{"compound": "Ni2InSb", "space_group": "No. 51", "system": "uniaxial ε_[001] = +2%, ε_⊥ = 0", "method": "DFT (PBE)", "mean distance to the nearest neighbour [Å]": 2.598, "shortest distance from Ni to its first shell of neighbours [Å]": 2.557, "longest distance from Ni to its first shell of neighbours [Å]": 2.666}
{"compound": "Pb2ZrTiO6", "space_group": "No. 38", "system": "+1.5% equibiaxial strain in (001)", "method": "SevenNet-0 (machine-learned potential)", "energy relative to the unstrained cell [meV/atom]": 2.187, "mean in-plane stress, positive in tension [GPa]": 1.706}
{"compound": "Al4AsSb3", "space_group": "No. 160", "method": "DFT (LDA)", "remark": "without LO-TO splitting", "top optical phonon [cm⁻¹]": 368}
{"compound": "HfSiO4", "space_group": "No. 109", "method": "DFT (LDA)", "remark": "doubtful: the result may have an error that comes from the set-up or the analysis", "mean electron mass [electron masses]": 0.71}
{"compound": "Ge2SSe", "space_group": "Cc", "method": "rev-vdW-DF2", "density [g/cm³]": 4.758, "mean distance to the nearest neighbour [Å]": 2.492, "lattice constant a [Å]": 7.573, "lattice constant b [Å]": 8.737, "lattice constant c [Å]": 10.81, "β of the conventional cell [°]": 90.17}
{"compound": "orthorhombic GeS", "method": "DFT (LDA)", "calculated smallest direct gap [eV]": 0.985, "experimental value": "smallest direct gap = 1.6 eV (single crystal, room-temperature absorption)"}
{"compound": "CuCdS2", "space_group": "No. 115", "system": "at a pressure of 4 GPa", "method": "RPBE", "volume [Å³ per atom]": 21}
{"compound": "GeSi2O6", "space_group": "No. 21", "system": "+2.25% equibiaxial strain in (001)", "method": "PBE+D3(BJ)", "energy relative to the unstrained cell [meV/atom]": 4.110, "mean in-plane stress, positive in tension [GPa]": 2.011}